First-principles data

According to DFT (PBE), a neutral Zr vacancy in Li2ZrTeO6 (space group R3) (40-atom cell, from the pure elements) has a formation energy of 15.61 eV.
At the DFT (PBEsol) level, SnGeO4 (space group C2) shows a formation energy of -1.47 eV per atom.
According to PBE0@PBE, a freestanding sheet of Hf3Se5S (space group P31m) (1 layer thick) has an ionization potential of 6.47 eV.
According to DFT-LDA, ordered Ga1.5Al0.25In0.25O3 (space group P1) has a formation energy of -2.26 eV per atom.
According to DFT (PBE), K2B2ZrO6 (space group R-3m) has a static dielectric constant of 10.1.
At the vdW-DF-C09 level, silicon replacing gallium in YTi2Ga4 (space group I4/mmm) (with 25% silicon) shows a density of states within about 0.4 eV of the Fermi level of 0.686 states/eV per atom.
At the vdW-DF-cx level, a (010) slab of monoclinic ZrO2 (10.4 Å thick layer) (remark: doubtful: it includes the strain energy of another functional's geometry) shows a surface energy of 2.71 J/m². As measured, ZrO2 (monoclinic, P21/c) has a mean surface energy of 1.9 J/m² (surface enthalpy, derived from calorimetric data).
At the DFT (PBE) level, Fe substituting for Al in CoAl (space group P4/mmm) (under -0.5% of biaxial strain in the (001) plane, 1 in 16) shows a density of states within about 0.4 eV of the Fermi level of 0.484 states/eV per atom, a spin polarisation near the Fermi level of 14.39 % and a largest spin moment on one atom of 2.809 μB.
According to DFT (PBEsol), a (11-20) slab of FePd (space group R-3m) (8.0 Å thick layer) has a net magnetic moment of 1.63 μB per atom.
At the PET-OMAD-S (machine-learned potential) level, a neutral carbon monovacancy (site 2 of 2) in Hf5C3N2 (space group R-3m) (30-atom supercell, referenced to the pure elements) shows a formation energy of 1.53 eV.
According to DFT (PBE), a (10-10) slab of zincite (ZnO) (11.4 Å thick layer) has an electron affinity of 4.91 eV. Measurements on it find an electron affinity of 4.6 eV (single crystal, (10-10) face, sputtered and annealed, extrapolated to time zero after annealing, ARUPS).
According to SevenNet-0 (machine-learned potential), ilmenite NaNbO3 has a volume of 13.5 Å³ per atom. Experiment gives it a volume of 12.83 Å³/atom (diffraction).
At the DFT (PBE) level, a neutral O interstitial in YBiGa2O6 (space group R3) (30-atom cell) shows a largest shift of a host atom of 0.574 Å.
At the GLLB-SC level, a neutral sulfur monovacancy in wurtzite CdS (space group P6_3mc) (simulation box of 36 atoms) shows a computed widest gap near the Fermi level of 2.916 eV and a computed gap between filled and empty levels of 2.916 eV. Experiment gives undoped CdS (hexagonal, P63mc) a band gap of 2.42 eV.
According to DFT (PBE), a (010) slab of ordered MoGe0.5Si1.5 (space group Amm2) (9.1 Å thick layer) has a work function of 4.19 eV.
At the PBE+D2 level, Zn3SO2 (space group Cmc2_1) (remark: doubtful: it includes the strain energy of another functional's geometry) shows a formation energy of -1.25 eV per atom.